Computed values

trigonal zirconium platinum nickel silicide Zr₃Pt₂NiSi₃ [No. 156], same cell size and shape as Ti₃Pt₂NiSi₃; PBEsol; θD from the mean sound velocity: 409.1 K
Sc3Au2Zn4 [C2/m]; r2SCAN+SOC; mean atomic volume: 17.5 Å³ per atom
Zr2Sc4FeAs2 [Amm2]; SevenNet-0 (machine-learned potential) (remark: doubtful: it relaxed to a cell whose proportions differ from the given one's by over 8%); bulk elastic modulus: 96 GPa
monoclinic Sr₂Ca₂MgCdP₄ [No. 8], +2% [100] uniaxial strain, lateral dimensions fixed; Hartree-Fock; calculated lowest direct band-gap energy E_dir: 7.426 eV
SnPTe3 [Pm], Pm order with 50% unlike pairs; r2SCAN; mass per unit volume: 5.621 g cm⁻³; ⟨dNN⟩: 2.756 angstrom; vs expt.: SnPTe3 (phase not stated): density = 6.18 g/cm³
monoclinic intermetallic Cu₃In₄ [No. 12]; LDA; average DOS within approximately ±0.2 eV of the Fermi level: 0.367 states/eV per atom
orthorhombic PbH₃Cl [No. 36], 1 GPa; HLE17 (remark: doubtful); hole effective mass (harmonic mean over directions): 1.761 m_e
orthorhombic intermetallic TiPt₃Ag₂ [No. 65]; HISS+SOC; average DOS within approximately ±0.2 eV of the Fermi level: 0.300 states/eV per atom
fluorite-type AuIn₂, under uniaxial strain of -1.5% in the [111] direction; HISS; calculated band gap: 0.00 eV; vs expt.: unstrained AuIn2 (Fm-3m): band gap = 0 eV (a metal, no gap)
orthorhombic intermetallic Co₂Fe₅Pd [No. 44]; HSE06; average DOS within approximately ±0.2 eV of the Fermi level: 0.407 states/eV per atom; spin polarisation near the Fermi level: -47.10 %; largest single-site spin moment (m_max): 3.244 μ_B
monoclinic manganese osmium silicide MnOsSi₂ [No. 4], 12 GPa; PBEsol; mean atomic volume: 11.7 Å³ per atom
rhombohedral HgIn₄As₄Te [No. 160]; PBEsol; mean atomic volume: 29.4 Å³ per atom
orthorhombic intermetallic Nb₈Fe [No. 69], 8 GPa; MACE-MPA-0 (machine-learned potential); mean atomic volume: 16.8 Å³ per atom
rock-salt yttrium monosulphide [No. 225]; r2SCAN; average DOS within approximately ±0.2 eV of the Fermi level: 0.443 states/eV per atom; Fermi-surface average of vF: 8.943 10⁵ m/s
trigonal cerium titanium oxide Ce₂TiO₆ [No. 164]; r2SCAN+rVV10; lowest zone-center optical phonon frequency (negative if imaginary): -255.4 1/cm
GePtS3Se [Pm]; rev-vdW-DF2 (remark: without LO-TO splitting); top zone-centre optical mode: 334 1/cm
BaAg2SiSe2Te2 [Fmm2], +3% uniaxial strain along [001]; HSE06; calculated band gap: 1.40 eV
cubic MgBe₃Po₄ [No. 215]; HSE06; calculated lowest direct band-gap energy E_dir: 2.014 eV
FeRuPd2 [P3m1]; v2-sregTM; magnetic moment: 0.54 μB per atom
monoclinic Cd₅HgS₃TeSe₂ [No. 8]; GW (G₀W₀@r2SCAN); calculated band gap: 1.12 eV
Ge4SeTe3 [Pm], +0.8% uniaxial strain along [100]; rev-vdW-DF2; mean atomic volume: 27.0 Å³ per atom
hexagonal intermetallic CePd₂Zn₃ [No. 191]; PBEsol; mean atomic volume: 17.0 Å³ per atom
monoclinic In₄PbGe₃Te₄ [No. 6]; HSE06+D3(BJ); calculated lowest direct band-gap energy E_dir: 0.168 eV
HfTi3Bi2P2 [P3m1]; r2SCAN+rVV10; calculated band gap: 0.00 eV
orthorhombic intermetallic Ba₂IrPdIn₄ [No. 38]; BLYP (remark: doubtful: it includes the strain energy of another functional's geometry); formation energy: -0.50 eV per atom
trigonal cobalt(II) metaphosphate (CoP₂O₆) [No. 162], same cell size and shape as CoAs₂O₆; HSE06; calculated band gap: 5.00 eV
orthorhombic barium zinc oxide Ba₂ZnO₃ [No. 71], under uniaxial strain of +2% in the [100] direction; evGW0@r2SCAN; calculated lowest direct band-gap energy E_dir: 2.061 eV
monoclinic lead mercury sulfide Pb₅HgS₆ [No. 12]; HSE06; mean atomic volume: 25.8 Å³ per atom
rhombohedral zinc manganese titanium oxide ZnMn₂TiO₆ [No. 146]; PBEsol; mass per unit volume: 5.360 g cm⁻³; ⟨dNN⟩: 1.906 angstrom; cell parameter a: 4.978 angstrom; c-axis length: 13.82 angstrom; average Zn-site bond length (6 nearest neighbors): 2.137 angstrom
orthorhombic intermetallic Nb₂AlGa [No. 22]; r2SCAN; average DOS within approximately ±0.4 eV of the Fermi level: 0.335 states/eV per atom
triclinic C₂₀H₁₇ClN₂O₄ [No. 1], 4 GPa; PBEsol0; calculated lowest direct band-gap energy E_dir: 4.774 eV
monoclinic CuAgSi₄As₆ [No. 8], same cell size and shape as CuAgSi₄P₆; PBEsol (remark: doubtful: the gap is so narrow that the bands may be crossed or inverted); calculated band gap: 0.08 eV